Formula & Space group & System & Theory & Result & experiment \\
\hline
hexagonal NbAl$_5$ & P6$_3$22 & - & r2SCAN & lowest q = 0 optical phonon frequency ν$_{opt}$ (minus sign if imaginary) 126.4 1/cm & - \\
FeAl & Pm-3m & +2% biaxial strain in the (110) plane & MACE-MPA-0 (machine-learned potential) & mean atomic volume 12.0 Å3/atom & unstrained FeAl (Pm-3m): volume 12.32 Å³/atom (diffraction) \\